| compound | space group | system | functional | remark | result | measured |
|---|---|---|---|---|---|---|
| NaTmO2 | No. 141 | (001)-plane biaxial strain: +3%, cell clamped out of plane | PBE | - | largest spin moment on one atom 1.808 μB; energy relative to the unstrained cell 19.16 meV/atom; mean in-plane stress, positive in tension 7.223 GPa | - |
| Lu4Mn5Fe3 | No. 194 | - | PBE | - | largest spin moment on one atom 1.830 μB | - |
| BiNiTiO5 | P-1 | - | PBE+U | - | largest spin moment on one atom 1.370 μB | - |
| Cr2Se2Te | No. 160 | - | vdW-DF2 | - | largest spin moment on one atom 3.251 μB | - |
| AuCrS2 | P-3m1 | - | r2SCAN+rVV10 | - | largest spin moment on one atom 3.109 μB | - |
| cubic perovskite LaFeO3 | - | - | HSE06 | doubtful | largest spin moment on one atom 4.261 μB | LaFeO3 (orthorhombic perovskite, Pnma): ordered moment = 4.6 μB (for Fe) |
| LiAgNi2F6 | Cmcm | - | PBE+U | - | largest spin moment on one atom 1.830 μB | - |
| TiF3 | - | sheet, -2% biaxial strain in its plane | r²SCAN | - | largest spin moment on one atom 0.904 μB; energy relative to the unstrained cell 6.229 meV/atom; mean in-plane stress, positive in tension -1.185 N/m | - |